Compound	Space group	expt.	Method	Cell volume per atom [Å3/atom]
In2Cu2Hf2SeS5	Pm	-	PET-OMat-S (machine-learned potential)	23
Al1 Ga2 P2 Sb1	Fmmm, orthorhombic	-	SevenNet-l3i5 (machine-learned potential)	19
Co3 Ir1 Ru1	Imm2, orthorhombic	-	SevenNet-0 (machine-learned potential)	12
Ni2 Se2 Tl1	I4/mmm, tetragonal	volume = 20.04 Å³/atom (diffraction)	PET-OMAD-S (machine-learned potential)	19
Mn1 Sb1 Ti1	P4/nmm, tetragonal	-	GAM	17
Ga3 In2 Ni1 Y3	P-62m, hexagonal	-	r2SCAN+rVV10	21
Sc2In2GaN5	Immm	-	r2SCAN+rVV10	11
Cd2 Mg1 S6 Zn3	P31m, trigonal	-	GGA-PBEsol	22
Mg1 P2 Pb1	I-42d, tetragonal	-	PBEsol+D3(BJ)	26
Al3 Ir2 Rh1 Zr3	P-62m, hexagonal	-	GGA-PBEsol	17
Cu2 Pd1 Pt3 Rh3 Ti3	P-1, triclinic	-	HSE06 hybrid DFT	14
Bi1 Sc4 Se2 Te1	I-4m2, tetragonal	-	GGA-PBEsol	23